When manganese aluminium boride MAB phase (+2.4% biaxial strain in the (100) plane) is calculated with PBEsol, the atomic volume is 9.1 Å3/atom. In experiments on unstrained Mn2AlB2 (Cmmm), the volume is 9.35 Å³/atom (diffraction).
When tetragonal ZnNi2Ti in No. 123 is calculated with PET-OMat-S (machine-learned potential), the bulk modulus is 150 GPa.
When trigonal ordered WS0.5SeTe0.5 in No. 156 (+1.6% biaxial strain in the (0001) plane) is calculated with HSE06+D3, the unit-cell parameter a is 3.338 Å, the unit-cell edge length c is 13.19 Å, the crystal density is 8.941 g/cm3, the average distance from each atom to its closest neighbor is 2.521 Å, the minimum first-shell distance around W is 2.430 Å and the longest W bond length in the first coordination shell is 2.687 Å.
We ran BLYP on tetragonal carborundum in No. 115 (+1% biaxial strain in the (001) plane) and found that its mean density of states in a window of roughly ±0.2 eV centred on E_F is 0.283 states/eV per atom.
When rhombohedral ordered SbAsSe1.5Te1.5 in No. 160 is calculated with rev-vdW-DF2, the atomic volume is 27.6 Å3/atom.
When Hf6ZnBi2 in P-62m is calculated with PBEsol, the ΔH_f is -0.24 eV atom⁻¹.
When monoclinic ordered W0.75Mo0.25Ge0.5Si1.5 in No. 6 (+3% uniaxial strain along [010]) is calculated with MACE-MPA-0 (machine-learned potential), the elastic strain energy is 18.67 meV per atom and the uniaxial tensile stress (negative in compression) is 13.98 GPa.
We ran HSE06 on NaSrTiBiO6 in F-43m and found that its calculated minimum direct band gap is 2.632 eV.